Simulation summary

crystal	symmetry	method	result	experiment
tetragonal GaZn$_{2}$Pt	P4/mmm, No. 123	DFT-r2SCAN	density 11.06 g/cm³; mean distance to the nearest neighbour 2.533 Å; lattice constant a 3.404 Å; lattice constant c 5.126 Å; mean distance from the Pt site to its 10 nearest neighbours 2.683 Å	-
PtBa	P63/mmc	DFT-r2SCAN	density 9.084 g/cm³; mean distance to the nearest neighbour 2.991 Å; lattice constant a 5.041 Å; lattice constant c 5.522 Å; mean distance from the Ba site to its 6 nearest neighbours 3.221 Å	a = 5.057, c = 5.42 Å (293 K, diffraction)